{"compound": "MnFe2Ni", "space_group": "No. 123", "system": "at 2.5 gigapascals", "method": "DFT-r2SCAN", "lowest zone-center optical phonon frequency (negative if imaginary) [1/cm]": 184.4}
{"compound": "MgHgZnSe3", "space_group": "No. 25", "method": "M06-SX", "calculated electronic band gap [eV]": 1.6}
{"compound": "Ni2AuIn", "space_group": "P4/mmm", "method": "DFT (LDA)", "calculated electronic band gap [eV]": 0.0}
{"compound": "TiCu2", "space_group": "No. 191", "method": "EAM (force field)", "lowest zone-center optical phonon frequency (negative if imaginary) [1/cm]": -53.69}
{"compound": "Ag2ZnSnS4 (silver zinc tin sulfide)", "space_group": "No. 82", "method": "PET-OMAD-S (machine-learned potential)", "lowest zone-center optical phonon frequency (negative if imaginary) [1/cm]": 34.45}
{"compound": "KIrS2", "space_group": "No. 166", "method": "TASK", "directionally averaged hole effective mass (harmonic mean) [m_0]": 0.902}
{"compound": "stibnite antimony trisulfide", "method": "PET-OMat-S+D3(BJ) (machine-learned potential)", "formation energy from the elements [eV/atom]": -0.4, "measured": "formation enthalpy = -151.4 kJ/mol (stibnite, 298.15 K)"}
{"compound": "AlCoIrNi", "space_group": "No. 47", "method": "MS-PBEl", "net magnetic moment μ [μB per atom]": 0.5}
{"compound": "In4Sb3Bi", "space_group": "P-43m", "method": "AM05", "volume [A^3/atom]": 36}
{"compound": "Tl2Ga2S3Se", "space_group": "No. 8", "method": "r²SCAN+rVV10", "⟨dNN⟩ (Tl site, 4-fold coordination) [Å]": 3.117}
{"compound": "ordered Sn0.75Ge0.25O2", "space_group": "No. 65", "method": "r²SCAN+D3(BJ)", "volume [A^3/atom]": 11}
{"compound": "Zr2Fe", "space_group": "I4/mcm", "method": "DFT-HSE06", "volume [A^3/atom]": 18, "measured": "volume = 19.01 Å³/atom (diffraction)"}